Simulation summary

- AlCrTaO6 (space group P42nm): r2SCAN+U formation enthalpy -2.84 eV/atom
- YRh3 (space group P6_3/mmc): r2SCAN meta-GGA formation enthalpy -0.60 eV/atom
- Na2AgI4 (space group P-1): r2SCAN meta-GGA D_calc 4.50 g cm⁻³, energy above the convex hull of competing phases 93 meV/atom, E_coh 2.28 eV/atom, electronic density of states at the Fermi level N(EF) 0.45 per eV per atom
- MnReI6 (space group P-31m): r2SCAN+U+rVV10 average volume per atom 36.5 Å³/atom
- Ta2AsTe2 (space group R-3m): r2SCAN+rVV10 average volume per atom 23.1 Å³/atom
- spinel Co2GeO4: r2SCAN meta-GGA D_calc 5.88 g cm⁻³, E_coh 4.96 eV/atom
- CaGaO2Cl (space group C2/m): AFQMC on cohesion (with the RPA's size correction) E_coh (AFQMC) 4.89 eV/atom, proportion of the cohesion energy arising from correlation effects 32 %
- P2OSF4 (space group Cmc2_1): r2SCAN+D4 D_calc 2.15 g cm⁻³
- V (space group P6/mmm), non-spin-polarized: DFT (PBE) D_calc 6.12 g cm⁻³, E_coh 5.27 eV/atom, electronic density of states at the Fermi level N(EF) 1.20 per eV per atom [experiment: V (Im-3m): density 6.1 g/cm³ (293 K), cohesive energy 5.29 eV per atom (heat of condensation)]
- Cr2SiO4 (space group Fddd): r2SCAN+rVV10 D_calc 4.34 g cm⁻³, energy above the convex hull of competing phases 113 meV/atom, E_coh 5.77 eV/atom
- Sr2FeRuO6 (space group R-3): r2SCAN+U average volume per atom 12.1 Å³/atom
- LaPdAuInSb (space group P4/nmm): r2SCAN meta-GGA average volume per atom 23.4 Å³/atom
- Pd2CuSn (space group P4/mmm): r2SCAN meta-GGA D_calc 10.68 g cm⁻³, energy above the convex hull of competing phases 44 meV/atom, E_coh 4.19 eV/atom, electronic density of states at the Fermi level N(EF) 0.36 per eV per atom [experiment: Pd2CuSn (cabriite, Pmmm): density 11.1 g/cm³]
- LiSrCa2Ag (space group Amm2): r2SCAN meta-GGA magnetic moment 0.00 μ_B/atom
- SrCu2As4 (space group Fddd): r2SCAN meta-GGA magnetic moment 0.00 μ_B/atom
- BaSrRu2O6 (space group P6_3/mmc): r2SCAN meta-GGA magnetic moment 0.00 μ_B/atom
- Ag2V4O11 (space group C2/m): DFT (PBE) average volume per atom 17.6 Å³/atom
- Rb3BO3 (space group P63/m): DFT (PBE) average volume per atom 24.9 Å³/atom
- InAlCl4 (space group Pnma): r2SCAN+rVV10 D_calc 2.78 g cm⁻³, energy above the convex hull of competing phases -34 meV/atom, E_coh 3.55 eV/atom
- LiSrAs (space group P-6m2): r2SCAN meta-GGA calculated smallest direct band-gap energy Eg,dir 1.59 eV
- P2NCl7 (space group C2/c): r2SCAN+D4 D_calc 1.95 g cm⁻³, energy above the convex hull of competing phases 22 meV/atom
- Lu2O3 (space group Pnma): r2SCAN+rVV10 formation enthalpy -3.83 eV/atom [experiment: Lu2O3 (cubic, Ia-3): formation enthalpy -1878.2 kJ/mol (298 K)]
- TbNbO4 (space group I4_1/amd): r2SCAN meta-GGA (remark: 4f moments left out) magnetic moment 0.00 μ_B/atom
- YMgTl (space group P-62m): DFT (PBE) average volume per atom 25.8 Å³/atom [experiment: volume 24.92 Å³/atom (diffraction)]
- YBe2Si2 (space group I4/mmm): r2SCAN meta-GGA formation enthalpy -0.34 eV/atom
- NiAuAl3 (space group P3m1): r2SCAN meta-GGA D_calc 7.30 g cm⁻³, energy above the convex hull of competing phases 56 meV/atom, E_coh 4.27 eV/atom, electronic density of states at the Fermi level N(EF) 0.18 per eV per atom
- RbMn2Be2P3 (space group P4mm): r2SCAN+rVV10 D_calc 3.52 g cm⁻³, energy above the convex hull of competing phases 43 meV/atom, E_coh 3.78 eV/atom
- BiRhS (space group P213): r2SCAN+D4 calculated band gap 0.61 eV
- Y2Co3 (space group Immm): DFT (PBE) formation enthalpy -0.19 eV/atom
- MgCoMnF6 (space group Cmm2): r2SCAN+U formation enthalpy -3.05 eV/atom
- W3Re (space group Pm-3n): r2SCAN meta-GGA formation enthalpy 0.03 eV/atom
- BaPdTe (space group P2_13): r2SCAN meta-GGA magnetic moment 0.00 μ_B/atom